Simulation summary

[hybrid DFT (HSE06)] GeIr (R-3m, No. 166): density of states within about 0.2 eV of the Fermi level = 0.373 states/eV per atom, mean Fermi velocity = 7.722 10⁵ m/s
[r2SCAN+SOC] AlCu6Ge (P-6m2, No. 187): density of states within about 0.2 eV of the Fermi level = 0.309 states/eV per atom
[WC] ordered Mg0.5Hg0.5S (R-3m, No. 166), -0.5% isotropic strain within the (0001) plane: theoretical band gap = 1.42 eV
[DFT (PBEsol)] Al3BN2P2 (Cm, No. 8) (remark: without LO-TO splitting): top optical phonon = 769 cm-1
[DFT (r2SCAN)] BaCdCu2Hg (F222, No. 22): density of states within about 0.4 eV of the Fermi level = 0.509 states/eV per atom, highest zone-centre vibration of the computed cell = 169.8 cm⁻¹
[Stillinger-Weber (force field)] wurtzite CdSe (P63mc), at 6 GPa: volume = 25.1 Å³/atom; vs expt.: CdSe (P63mc) at ambient pressure: volume 28.05 Å³/atom (diffraction)
[PET-OMat-S (machine-learned potential)] Ag2ScSi2 (I4/mmm, No. 139), using the EuAg2Si2 cell parameters: lowest optical phonon at the zone centre (negative if imaginary) = 61.43 cm⁻¹
[DFT (PBEsol)] Cd4ZnSeTe4 (R3m): energy of formation = -0.41 eV/atom
[DFT (r2SCAN)] AlAsB3Sb3 (Amm2, No. 38), at 1.5 GPa: lattice constant a = 3.765 Å, lattice constant b = 7.563 Å, lattice constant c = 10.81 Å, density = 5.392 g/cm³, mean distance to the nearest neighbour = 2.224 Å, mean distance from the Sb site to its 4 nearest neighbours = 2.352 Å
[MACE-MPA-0+D3(BJ) (machine-learned potential)] As2BaHfO8 (P-3, No. 147): shear modulus (Hill average) = 24.83 GPa, Young's modulus (Hill average) = 61.05 GPa, elastic constant C11 = 74.80 GPa, elastic constant C12 = 5.45 GPa, elastic constant C13 = 31.23 GPa, elastic constant C33 = 53.45 GPa
[GFN1-xTB (tight binding)] AsGa2InP2 (I-4m2, No. 119): shear modulus (Hill average) = 33.16 GPa, Young's modulus (Hill average) = 85.86 GPa, elastic constant C11 = 119.1 GPa, elastic constant C12 = 34.35 GPa, elastic constant C13 = 55.14 GPa, elastic constant C33 = 99.26 GPa
[DFT-LDA] GeMn4Sn3Sr4 (I4mm, No. 107) (remark: not the ground state): net moment = 1.14 μB/atom
[r2SCAN+rVV10+SOC] GaMg4Pt2Si (P-6m2, No. 187): volume = 17.1 Å³/atom
[DFT (r2SCAN)] Ge3PbSi3Sn (Pm, No. 6), +2% isotropic strain within the (001) plane (remark: without LO-TO splitting): top optical phonon = 378 cm-1
[SevenNet-0 (machine-learned potential)] SiGe3N4O2 (P1): energy of formation = -0.87 eV/atom
[DFT (r2SCAN)] Au5Pd (R32, No. 155): lowest optical phonon at the zone centre (negative if imaginary) = 39.50 cm⁻¹
[DFT (r2SCAN)] Ba3As2O8 (R-3m) (remark: without LO-TO splitting): top optical phonon = 837 cm-1
[DFT (r2SCAN)] Mn4SSeTe3Zn (Cm, No. 8) (remark: not the ground state): lowest optical phonon at the zone centre (negative if imaginary) = 42.25 cm⁻¹
[hybrid DFT (HSE06)] GeNbTi (I4/mmm, No. 139), using the TiVGe cell parameters: lowest optical phonon at the zone centre (negative if imaginary) = 134.2 cm⁻¹
[DFT (PBEsol)] vacancy-ordered double perovskite Rb2SnCl6 (Fm-3m): energy of formation = -1.56 eV/atom; vs expt.: formation enthalpy -1529 kJ/mol (powder, 298 K, solution calorimetry)
[DFT (r2SCAN)] BiInO6SbSc (R3, No. 146), at 2 GPa: lowest optical phonon at the zone centre (negative if imaginary) = 77.50 cm⁻¹, mean electronic relative permittivity = 4.865, long-wavelength refractive index (mean over directions) = 2.206, birefringence (extraordinary less ordinary index) = -0.096
[DFT (PBEsol)] Li2ThSnSe4 (P2/m), -3% biaxial strain in the (001) plane, other dimensions held: energy relative to the unstrained cell = 13.34 meV/atom, mean in-plane stress, positive in tension = -3.177 GPa
[DFT (PBEsol)] ordered Mg0.5Zn0.5Se (P-4m2, No. 115), at 6 GPa: lowest optical phonon at the zone centre (negative if imaginary) = 51.30 cm⁻¹, mean lattice thermal conductivity at 300 K = 6.333 W/(m K), lattice thermal conductivity across the c axis at 300 K = 7.043 W/(m K), lattice thermal conductivity along the c axis at 300 K = 4.915 W/(m K), mean lattice thermal conductivity at 300 K with a single isotope of each element = 6.502 W/(m K)
[DFT (PBEsol)] Mg2NiAu (Fm-3m), on the lattice of Mg2NiCu: theoretical band gap = 0.00 eV